formula, space group, system, functional, cell volume per atom [Å³ per atom], measured
InCuPtHf, "F-43m, #216", -, DFT-PBEsol, 17, -
PbNi5As, "P4/mmm, #123", -, DFT-PBEsol, 13, -
Cu4Al3Sn3, P3m1, -, DFT-PBEsol, 18, -
Zr4Mg5, "I4/mmm, #139", -1% (110) biaxial strain, DFT-r2SCAN, 23, -
Ca5Te4Se, C2/m, -, DFT-r2SCAN, 31, -
PuCl3, P63/mmc, -, DFT-PBEsol, 22, PuCl3 (P63/m): volume = 24.99 Å³/atom (diffraction)
RbIF, "I4/mmm, #139", -, DFT (LDA), 28, -
Ga3B3As4Sb2, "P3m1, #156", -3.6% (0001) biaxial strain, GAM, 20, -
YSc4Pt5, P4/mmm, -, MACE-MPA-0 (machine-learned potential), 19, -
SnMg2Te3, "P-3m1, #164", -, DFT (LDA), 27, -
wurtzite BeO, "P63mc, #186", [1-100] axis strained uniaxially by -2.4%, DFT-PBEsol, 7, unstrained BeO (P63mc): volume = 6.90 Å³/atom (diffraction)
CuPt4Ni3, I4/mmm, -, r²SCAN+rVV10, 13, -
Sn2Hg2AsSb3, "C2, #5", -, PET-OMAD-S (machine-learned potential), 33, -
AgV3, "Pm-3m, #221", -, DFT-r2SCAN, 14, -
In2Ga2P3As, P3m1, -, DFT-PBEsol, 23, -
GaCr, "Pm-3m, #221", [111] axis strained uniaxially by -0.8%, DFT-PBEsol, 14, unstrained GaCr (R-3m): volume = 13.78 Å³/atom (diffraction)